Computed values

rSCAN predicts that cubic GaIn3N4 [P-43m, #215] has a calculated energy of the lowest unoccupied state relative to the highest occupied state of 0.180 eV. r2SCAN+D3(BJ) predicts that a neutral O vacancy (next to 1 Cd, 1 Mg and 2 Sn) in Mg2CdSnO4 [Pm] (32-atom cell, from the pure elements) (remark: doubtful: it includes the strain energy of another functional's geometry) has an E_form of 3.39 eV. DFT (PBEsol) predicts that an ultrathin sheet of WSSe (remark: doubtful) has a conduction band minimum below the vacuum level of 3.97 eV. DFT (PBE) gives a neutral C vacancy in C [Fd-3m] (54-atom cell) an average outward relaxation of the first-neighbor shell around the defect of 0.125 Å and a maximum change in position of a host atom of 0.125 Å. DFT (PBEsol) gives In2Al3Sb5 [R3m] a cell parameter a of 4.454 Å and a cell length c of 54.55 Å. r2SCAN+D3(BJ)-ATM gives a sheet of Tl2O a calculated maximum bandgap in the neighbourhood of the Fermi energy of 1.262 eV and a calculated energy of the lowest unoccupied state relative to the highest occupied state of 1.262 eV. optB88-vdW gives a neutral missing Ta atom (VTa) (site 1 of 3) in triclinic Ta3MoSe8 [P1, #1] (24-atom supercell, elemental reference states) (remark: doubtful: it includes the strain energy of another functional's geometry) an E_form of 3.40 eV. PET-OMat-S (machine-learned potential) predicts that neutral Bi on the Sb site (BiSb) in a sheet of BiSbSeTe2 (20-atom supercell, elemental reference states) has an E_form of -0.26 eV. PET-OMAD-S (machine-learned potential) predicts that a (11-20)-oriented rhombohedral Ge2Si3C3Sn2 surface [R3m, #160] (7.3 Å thick) has a specific surface energy of 0.98 J/m². r2SCAN+rVV10 gives spinel CdAl2S4 [Fd-3m] an isotropic aggregate VP of 6.200 km/s, a vt (polycrystal) of 3.153 km/s and a Debye temperature (elastic) of 392.0 K. MEAM (force field) gives cubic titanium [Fm-3m, #225] a volume per atom of 17.4 A^3/atom. Measurements on Ti (P63/mmc) find a volume of 17.64 Å³/atom (diffraction). DFT (PBE) predicts that a (100)-oriented tetragonal NbWO4 surface [I-4m2, #119] (6.0 Å thick) has a specific surface energy of 1.29 J/m². DFT (PBE) predicts that Br substituting for S (next to 3 Ti) in ZrTiS2Se2 [P3m1] (1 in 8) (remark: doubtful: it includes the strain energy of another functional's geometry) has a substitution energy E_sub of -0.29 eV. DFT (PBEsol) gives a Ga substitutional on Co (GaCo) in trigonal Co2Pd [P-3m1, #164] (biaxial ε∥ = -1% in (0001) ({111} in cubic indices), 25% Ga) an average DOS within approximately ±0.4 eV of the Fermi level of 0.943 states/eV per atom, a spin polarization ratio near the Fermi energy of -48.66 %, a total magnetic moment per cell of 5.162 μ_B and a largest local magnetic moment (spin contribution) of 1.750 μ_B. PET-OMat-S+D3(BJ) (machine-learned potential) gives a (11-20)-oriented CuPt-ordered GaAlAs2 surface (4.0 Å thick) a specific surface energy of 0.75 J/m². DFT (PBE) predicts that orthorhombic FeCo3B2 [Fmm2, #42] has an average DOS within approximately ±0.4 eV of the Fermi level of 0.919 states/eV per atom, a spin polarization ratio near the Fermi energy of -47.43 % and a largest local magnetic moment (spin contribution) of 2.099 μ_B.